- C10H5FN2 (P-1, #2): HSE06+D3(BJ) atomic volume 11 Å3/atom [experimental value: volume 11.77 Å³/atom (293 K, diffraction)]
- Nb5Ni2 (I4/mmm, #139), 16 GPa: DFT (LDA) D(E) averaged from about 0.2 eV below to about 0.2 eV above EF 0.957 states/eV per atom
- Al5CoNi4 (P3m1, #156): PBEsol+SOC calculated energy gap 0.0 eV
- Fe4Pd3 (I4/mmm): MACE-MPA-0 (machine-learned potential) bulk modulus 158 GPa
- Ga5AlAs4Sb2 (P3m1): N12 atomic volume 24 Å3/atom
- Ti4NbCo5 (P4/mmm): rMS-RPBEl magnetic moment per atom 0.4 μB per atom
- Ti2TaAl (P4/mmm): PBEsol+DMFT calculated energy gap 0.0 eV
- AsCu3S3Se (Ama2, #40): hybrid DFT (HSE06) (remark: doubtful) calculated energy gap 0.4 eV
- V5CoSi2 (P-4m2): r2SCAN-L (remark: doubtful: the average over energy may be far from the value at the Fermi level itself, and can even change the other way) D(E) averaged from about 0.2 eV below to about 0.2 eV above EF 0.767 states/eV per atom
- ordered Ga0.2Al0.8P (I-4m2, #119): GFN1-xTB (tight binding) lowest Γ-point phonon frequency excluding acoustic modes (imaginary reported as negative) 79.87 1/cm
- nickel(II) titanate (Pnma, #62): PET-OMat-S (machine-learned potential) lowest Γ-point phonon frequency excluding acoustic modes (imaginary reported as negative) -238.5 1/cm
- HfZrAg (I4mm): MACE-MPA-0 (machine-learned potential) bulk modulus 106 GPa
- ordered Cs0.5Rb0.5VF4 (P4/nmm, #129): PBE+U a-axis length 7.940 Å, unit-cell parameter c 6.613 Å
- CdPb3Se4 (R-3m, #166): r2SCAN+rVV10 heat of formation -0.7 eV atom⁻¹
- Fe6CoNi5 (P2/m): DFT (PBEsol) D(E) averaged from about 0.4 eV below to about 0.4 eV above EF 0.950 states/eV per atom, spin polarisation in the vicinity of the Fermi level -23.28 %, max. atomic spin moment ms 2.543 μB
- Ga4Al3As7 (R3), at 4 GPa: hybrid DFT (HSE06) calculated energy gap 2.0 eV
- Al2WZn (I-4m2, #119): DFT (PBEsol) heat of formation -0.1 eV atom⁻¹
- Nb2W4Mo3 (P-3m1): SevenNet-0 (machine-learned potential) atomic volume 17 Å3/atom
- Ge5SnTe6 (P2/m, #10): DFT (LDA) (remark: doubtful: it includes the strain energy of another functional's geometry) heat of formation -0.1 eV atom⁻¹
- silver bismuth disulfide (R-3m, #166): PBEsol+D3 calculated lowest direct band-gap energy E_dir 1.135 eV
- ordered Ba0.375Sr0.625TiO3 (P4/mmm, #123), +3% biaxial strain parallel to (110): B3LYP calculated lowest direct band-gap energy E_dir 3.476 eV
- FeRhTi4 (P4/mmm, #123), -1.5% uniaxial deformation along [110], cell otherwise fixed: DFT (LDA) calculated energy gap 0.0 eV
- SrLa2SnO6 (R3), -1% biaxial strain in the (0001) plane: hybrid DFT (HSE06) calculated lowest direct band-gap energy E_dir 5.554 eV, strain energy 2.544 meV/atom, average in-plane stress (σxx + σyy)/2 (tensile > 0) -2.639 GPa
- Co4Ir3Ti (I4/mmm, #139), 9 GPa: DFT (r2SCAN) (remark: doubtful) calculated energy gap 0.0 eV
- ZrS3 (Cmcm), at 3 GPa: r2SCAN+D3(BJ) atomic volume 20 Å3/atom
- CoFe (Cmme, #67), +1.12% shear, axes [010] and [100]: EAM (force field) strain energy 0.572 meV/atom, τ 1.440 GPa
- manganese aluminum (P4/mmm, #123), uud spin arrangement: MS-B86bl magnetic moment per atom 0.4 μB per atom
- α-lead monoxide, uniaxial [100] strain of -2%: DFT (LDA) atomic volume 19 Å3/atom [experimental value: unstrained PbO (P4/nmm): volume 19.64 Å³/atom (diffraction)]
- ordered Mg1.5Hg0.5Ag (P4/mmm, #123): SevenNet-0 (machine-learned potential) Voigt–Reuss–Hill shear modulus 11.24 GPa, VRH Young's modulus 31.51 GPa, elastic stiffness constant C11 60.25 GPa, elastic stiffness constant C12 53.35 GPa, elastic stiffness constant C13 49.19 GPa, elastic stiffness constant C33 59.88 GPa
- CdPb4S5 (I4/mmm): MACE-MPA-0 (machine-learned potential) heat of formation -0.5 eV atom⁻¹
- MoAl5 (R-3c): PET-MAD-S 1.6 (machine-learned potential) heat of formation -0.3 eV atom⁻¹
- Pt3Mn4 (R3), at 15 GPa: MACE-MPA-0 (machine-learned potential) (remark: not the ground state) atomic volume 13 Å3/atom